SevenNet-0 (machine-learned potential) predicts that InBNP (P3m1) has a bulk modulus of 96 GPa.

DFT-PBE predicts that Si3Ge5 (P-43m) has a bulk modulus of 71 GPa.

DFT-r2SCAN gives NbTa (Cmmm, #65) a bulk modulus of 189 GPa.

DFT (LDA) predicts that zinc-blende CdTe (F-43m) has a bulk modulus of 47 GPa. As measured, it has a bulk modulus of 42 GPa (cubic ZnS type, mean cation polyhedral modulus, equals crystal's by symmetry).

PET-MAD-S 1.6 (machine-learned potential) gives Ta3NbC4 (I4/mmm) a bulk modulus of 252 GPa.

PBE+U predicts that TiSiO4 (F-43m) (on the lattice of SnSiO4) has a bulk modulus of 78 GPa.

rVV10 gives PtSnS2Se2 (P3m1, #156) a bulk modulus of 44 GPa.

PBE+D3(BJ) gives GaIn3Se4 (P3m1, #156) a bulk modulus of 27 GPa.

r2SCAN+rVV10 predicts that brucite-type H2NiO2 has a bulk modulus of 74 GPa. In experiments on it, the bulk modulus is 88 GPa.

DFT-PBE gives Co (Fm-3m, #225) a bulk modulus of 213 GPa. Experimentally, it has a bulk modulus of 182 GPa (300 K).

DFT-PBEsol predicts that B3P2N (Cmc21) has a bulk modulus of 204 GPa.

DFT (LDA) gives TaZn3 (Pm-3m) a bulk modulus of 174 GPa.

PET-MAD-S 1.6+D3(BJ) (machine-learned potential) predicts that GaIn2SbAs2 (I-4m2) has a bulk modulus of 55 GPa.

DFT (LDA) gives GaP (P-6m2) a bulk modulus of 46 GPa. Measurements on GaP (F-43m) find a bulk modulus of 88.7 GPa.

DFT (LDA) predicts that PbTlI3 (Pm-3m, #221) has a bulk modulus of 22 GPa.

PET-OMat-S (machine-learned potential) predicts that MoWTa2C4 (Amm2, #38) has a bulk modulus of 315 GPa.

RPBE gives rutile SnO2 (P42/mnm) a bulk modulus of 161 GPa. Experimentally, it has a bulk modulus of 212.3 GPa (single crystal, 298 K, ultrasonic pulse superposition).

MACE-MPA-0 (machine-learned potential) gives wurtzite BeSe (P63mc) a bulk modulus of 85 GPa. In the lab, BeSe (zinc blende (B3), F-43m) shows a bulk modulus of 92.2 GPa (powder, 300 K).

MACE-MPA-0 (machine-learned potential) gives Nb2ZrBa3O9 (P-3m1, #164) a bulk modulus of 150 GPa.

PET-MAD-S 1.6 (machine-learned potential) gives Cd4Se3Te (Pmm2, #25) (at the lattice parameters of Hg4Se3Te) a bulk modulus of 39 GPa.

DFT-PBEsol predicts that SnPbC2 (P3m1, #156) has a bulk modulus of 115 GPa.

Tersoff (force field) predicts that Ge9Si (I-4m2, #119) has a bulk modulus of 78 GPa.

SevenNet-0 (machine-learned potential) predicts that Li3Y (Fm-3m, #225) has a bulk modulus of 23 GPa.

DFT-PBE gives LuYO3 (P3m1, #156) a bulk modulus of 146 GPa.